First-principles data

crystal & space group & system & functional & mean atomic volume [A^3/atom] & expt. \\
\hline
Ir$_{2}$Pd$_{2}$CoNi$_{3}$Si$_{4}$ & Amm2 & - & SevenNet-0 (machine-learned potential) & 12.6 & - \\
BeCdZnSe$_{3}$ & Imm2 & -2.4% strain applied along the [010] axis & LDA & 21.3 & - \\
Ti2Nb2AgCu5 & P4mm & - & PBEsol & 14.3 & - \\
PbZrS$_{3}$ & Pm$\bar{3}$m & - & r2SCAN & 24.8 & PbZrS3 (Pnma): volume 23.63 Å³/atom (diffraction) \\
Pb3SeTe2 & Immm & - & r2SCAN0 & 32.6 & - \\
K2BrI & P4/mmm & - & r2SCAN0 & 40.4 & - \\
Cu$_{2}$ZnSi$_{2}$ & C2/m & under biaxial strain of -1% in the (001) plane & r2SCAN & 14.4 & - \\
manganese hexafluorotitanate (MnTiF$_{6}$) & R$\bar{3}$ & - & r2SCAN & 13.5 & - \\
AlFe$_{2}$Si & Fm$\bar{3}$m & - & PET-OMat-S (machine-learned potential) & 11.0 & - \\
YPd$_{5}$Al$_{2}$ & I4/mmm & - & PBEsol & 15.4 & - \\
Y2FeCoGe4 & C2 & (001) plane strained biaxially by +0.75% & r2SCAN & 17.8 & - \\
ordered W$_{0.5}$Mo$_{0.5}$PAs & Cm & under biaxial strain of +0.75% in the (010) plane & PBEsol & 15.7 & - \\
Ir$_{2}$NiSn & P4/mmm & - & optB88-vdW & 15.3 & - \\
Pt$_{2}$NiCu$_{3}$ & C2/m & - & HSE06 & 12.9 & - \\
ZrTiO4 & P-421m & -1% uniaxial strain along [001] & PET-OMat-S (machine-learned potential) & 11.8 & - \\
Sr$_{2}$NiO$_{3}$F & P4/nmm & - & PET-OMat-S (machine-learned potential) & 14.0 & - \\
AuVF$_{6}$ & R$\bar{3}$ & - & LDA & 12.5 & - \\
Co12Ag3Pd & P-6m2 & - & PBEsol & 11.9 & - \\
Y$_{3}$Co$_{2}$Sn$_{3}$ & C2/m & under biaxial strain of -0.75% in the (001) plane & PBEsol & 21.3 & - \\
CrB-type YGe & - & - & optB88-vdW & 23.3 & - \\
MoCoPt$_{2}$ & P4/mmm & - & EAM (force field) & 14.2 & - \\
Sc$_{3}$NiZn$_{2}$ & P$\bar{3}$m1 & - & PBEsol & 17.0 & - \\
Ba$_{2}$Ag$_{2}$Zn$_{4}$GaPb & C2 & -0.8% strain applied along the [010] axis & PBEsol & 23.1 & - \\
Tl$_{2}$CuAuI$_{6}$ & I4/mmm & - & vdW-DF-C09 & 34.5 & - \\
Lu$_{2}$Pt$_{2}$In & P4/mbm & - & r2SCAN & 20.8 & - \\
WSb$_{2}$ & I4/mcm & - & r2SCAN & 21.0 & - \\
In$_{2}$Ga$_{2}$NSb$_{3}$ & R$\bar{3}$m & - & optPBE-vdW & 22.9 & - \\
Ti$_{2}$Co$_{3}$Ni$_{2}$Al$_{3}$ & P4mm & - & PBEsol & 12.0 & - \\
Heusler Ni$_{2}$CuSn & - & under biaxial strain of -1% in the (111) plane & HSEsol & 12.4 & unstrained Ni2CuSn (Fm-3m): volume 13.05 Å³/atom (diffraction) \\
Pt$_{2}$Si$_{3}$ & P6$_{3}$/mmc & under biaxial strain of +1% in the (10$\bar{1}$0) plane & MS1 & 15.9 & - \\
CoPt$_{2}$Zn & P4mm & - & MACE-MPA-0 (machine-learned potential) & 14.1 & - \\
ZrRuFeSn & P$\bar{4}$3m & - & r2SCAN & 15.8 & - \\